Computed values

monoclinic GaO₃Sc (space group Cm, monoclinic)
functional: hybrid DFT (HSE06)
calculated band gap: 4.47 eV

BiSbSe₂Te, sheet, biaxially strained in plane by -2%
functional: DFT (r2SCAN)
ionization potential: 5.67 eV

orthorhombic ordered TiSi₀.₅Ge₀.₅ (space group Pmmm, orthorhombic), P = 20 GPa
functional: DFT-LDA
volume: 12.9 Å³ per atom

hexagonal Co₆Ge₄HfSi₂ (space group P6̄m2, hexagonal)
functional: DFT (PBEsol)
volume: 12.4 Å³ per atom

orthorhombic Al₂As₃Ga (space group Imm2, orthorhombic), P = 1.5 GPa
functional: DFT-LDA
hole mass (harmonic mean over directions): 0.196 m_e

zinc-blende SZn, under uniaxial strain of +2% in the [111] direction, other dimensions fixed
functional: PET-MAD-S 1.6 (machine-learned potential)
lowest optical phonon at the zone centre (negative if imaginary): 264.3 cm⁻¹

tetragonal CdCu₂O₄Sn (space group I4mm, tetragonal)
functional: DFT (r2SCAN)
lattice constant a: 5.543 Å
lattice constant c: 6.634 Å
density: 6.879 g/cm³
mean distance to the nearest neighbour: 2.048 Å

tetragonal Ga₂NP (space group P4̄m2, tetragonal), uniaxial [100] strain of -1.2%
functional: PET-MAD-S 1.6 (machine-learned potential)
remark: without LO-TO splitting
highest zone-center phonon frequency: 519 cm⁻¹

KSn2Cl5 (space group I4/mcm)
functional: DFT (PBE)
lattice constant a: 8.111 Å
lattice constant c: 14.43 Å
density: 3.176 g/cm³
mean distance to the nearest neighbour: 2.765 Å
shortest distance from K to its first shell of neighbours: 3.467 Å
longest distance from K to its first shell of neighbours: 3.606 Å

trigonal Te (space group P3121), +3.6% biaxial strain in the (0001) plane
functional: DFT-LDA
lowest optical phonon at the zone centre (negative if imaginary): 85.30 cm⁻¹

LaY2TiO6 (space group P3m1)
functional: HSEsol
net magnetic moment: 0.10 μB per atom

Lu4IrCuZn2 (space group R-3m)
functional: DFT (PBEsol)
formation energy: -0.49 eV per atom

wurtzite AsIn (space group P6₃mc, hexagonal), (0001) in-plane biaxial strain of -1.5%
functional: DFT (PBE)
calculated band gap: 0.00 eV
expt.: AsIn (wurtzite, P63mc): band gap = 0.48 eV (nanostructure, 10 K, polarized photocurrent spectroscopy)

cubic NV₄ (space group Pm3̄m, cubic)
functional: PET-MAD-S 1.6 (machine-learned potential)
formation energy: -0.50 eV per atom

monoclinic ordered Hf₀.₅Zr₀.₅O₂ (space group P2₁/m, monoclinic)
functional: PBE0@PBE
calculated band gap: 6.98 eV

hexagonal BBaF₂O₃Sc (space group P6̄2c, hexagonal)
functional: DFT (r2SCAN)
hole mass (harmonic mean over directions): 4.307 m_e
shear modulus (Hill average): 33.68 GPa
Young's modulus (Hill average): 86.95 GPa
elastic constant C11: 126.0 GPa
elastic constant C12: 74.87 GPa